Within PET-OMat-S (machine-learned potential), CuMnO2 (P-1) (pressure: 5 GPa) is found to have a volume per atom of 11.6 Å3/atom. When CuMnO2 (C2/m) at ambient pressure is measured, the volume is 11.38 Å³/atom (diffraction).
TaMo2ReS8 (Pmm2) was studied in rev-vdW-DF2, where its volume per atom equals 17.8 Å3/atom.
Within rigid-ion Morse (force field), Ca2TiSnO6 (Pmm2) (at 16 GPa) (remark: doubtful) is found to have a volume per atom of 11.3 Å3/atom.
ZrPtS4 (P2/m) (uniaxial [010] strain of -1.5%) was studied in PET-MAD-S 1.6+D3(BJ) (machine-learned potential), where its volume per atom equals 20.6 Å3/atom.
Within PBEsol, CrMoCN (P3m1) (biaxially strained by -1% in the (0001) plane) is found to have a volume per atom of 10.8 Å3/atom.
In2Ga3AlN6 (Cm) (biaxially strained by +2.4% in the (100) plane) was studied in MACE-MPA-0+D3(BJ) (machine-learned potential), where its volume per atom equals 12.8 Å3/atom.
beta-trisilicon tetranitride was studied in PET-OMat-S (machine-learned potential), where its volume per atom equals 10.6 Å3/atom. In experiments on it, the volume is 10.39 Å³/atom (150 K, diffraction).
Sn2Ge2Se3Te (P4/mmm) (pressure: 0.5 GPa) was studied in r2SCAN, where its volume per atom equals 25.9 Å3/atom.
W2ZrS6 (P3m1) (biaxially strained by -1% in the (0001) plane) was studied in GFN1-xTB (tight binding), where its volume per atom equals 18.0 Å3/atom.
Within SevenNet-0 (machine-learned potential), MnZnSb2O7 (C2) is found to have a volume per atom of 15.0 Å3/atom.
SnV2CGe2 (I-4m2) was studied in PBEsol, where its volume per atom equals 17.4 Å3/atom.
titanium orthosilicate (P2) (uniaxial [010] strain of -3.6%) was studied in SevenNet-0 (machine-learned potential), where its volume per atom equals 16.5 Å3/atom.
cubic barium titanium oxide (Pm-3m) (biaxially strained by +3% in the (001) plane) was studied in PBE, where its volume per atom equals 13.5 Å3/atom. As measured, unstrained BaTiO3 (Pm-3m) has a volume of 12.86 Å³/atom (diffraction).
TiNbCr2C2 (P4mm) was studied in PBEsol, where its volume per atom equals 11.0 Å3/atom.
Within PET-OMat-S (machine-learned potential), hexagonal lanthanum(III) oxide (P-3m1) is found to have a volume per atom of 16.6 Å3/atom. In experiments on La2O3 (Ia-3), the volume is 18.62 Å³/atom (diffraction).
Within PET-OMat-S (machine-learned potential), Co2Ni (I4/mcm) is found to have a volume per atom of 11.5 Å3/atom.
Within PET-OMAD-S (machine-learned potential), VCoSi (Pnma) (biaxially strained by +1% in the (001) plane) is found to have a volume per atom of 11.8 Å3/atom. Measurements on unstrained VCoSi (Pnma) find a volume of 12.23 Å³/atom (293 K, diffraction).
Within PBEsol, Li3Fe3PdO8 (R-3m) (biaxially strained by -0.8% in the (0001) plane) is found to have a volume per atom of 9.7 Å3/atom.
Within PBE+D3(BJ), alpha-plumbous oxide (P4/nmm) is found to have a volume per atom of 20.1 Å3/atom. In experiments on PbO (P4/nmm), the volume is 19.64 Å³/atom (diffraction).
Within PET-MAD-S 1.6 (machine-learned potential), ZrTiPd2Sn2 (P-4m2) (at 4 GPa) is found to have a volume per atom of 19.9 Å3/atom.
WMoSi4 (C2/m) (uniaxial [001] strain of -3%) was studied in PBEsol, where its volume per atom equals 13.1 Å3/atom.
Within SevenNet-l3i5 (machine-learned potential), LiInSnO4 (Pmc21) is found to have a volume per atom of 12.6 Å3/atom.
Within WC, CdHgSe2 (P-4m2) is found to have a volume per atom of 29.3 Å3/atom.
LuPt2Si2 (I4/mmm) was studied in r2SCAN, where its volume per atom equals 16.7 Å3/atom. In experiments on it, the volume is 16.67 Å³/atom (diffraction).
Within GFN1-xTB (tight binding), SnPbSi2Ge4 (Fmm2) (biaxially strained by -3% in the (001) plane) is found to have a volume per atom of 25.9 Å3/atom.
Within MACE-MPA-0+D3(BJ) (machine-learned potential), orthorhombic-I hafnium dioxide (Pbca) is found to have a volume per atom of 11.6 Å3/atom. When it is measured, the volume is 11.04 Å³/atom (diffraction).
Within SCAN, MgLiSn (F-43m) is found to have a volume per atom of 21.6 Å3/atom.
Within SevenNet-l3i5 (machine-learned potential), InBSb2 (R3m) is found to have a volume per atom of 26.6 Å3/atom.
Within PBEsol, B3V3N8 (P-6) (uniaxial [1-100] strain of -3%) is found to have a volume per atom of 9.5 Å3/atom.
Within r2SCAN, CuPt-ordered InGaP2 (R3m) is found to have a volume per atom of 22.9 Å3/atom.
Within PET-OMat-S (machine-learned potential), cubic lanthanum aluminum oxide (Pm-3m) is found to have a volume per atom of 11.1 Å3/atom. Experiment gives LaAlO3 (Pm-3m) a volume of 11.11 Å³/atom (diffraction).
GeSi3 (P2/m) (uniaxial [100] strain of +1%) was studied in GFN1-xTB (tight binding), where its volume per atom equals 22.7 Å3/atom.